First-principles data

formula & space group & method & mean atomic volume of the structure optimised with a machine-learned potential and not with DFT [Å³/atom] & MLIP formation energy (MLIP-relaxed structure, no DFT relaxation) [eV/atom] & MLIP energy above competing phases (MLIP-relaxed structure, no DFT relaxation) [meV atom⁻¹] & lab value \\
\hline
monoclinic LiHgB$_{3}$O$_{6}$ & C2/m & a learned potential, on a structure that the potential relaxed and DFT didn't & 13.59 & -2.233 & 84 & - \\
hexagonal KIn$_{2}$C$_{4}$ & P6/mmm & a learned potential, on a structure that the potential relaxed and DFT didn't & 19.79 & -0.040 & 38 & - \\
monoclinic boron trioxide & C2 & a learned potential, on a structure that the potential relaxed and DFT didn't & 12.02 & -2.643 & 43 & B2O3 (P3121): volume = 9.05 Å³/atom (diffraction); B2O3 (phase not stated): formation enthalpy = -1263.6 kJ/mol, or -2.6193 eV/atom (298 K) \\
CaMgAl & Pnma & a learned potential, on a structure that the potential relaxed and DFT didn't & 25.74 & -0.169 & 50 & - \\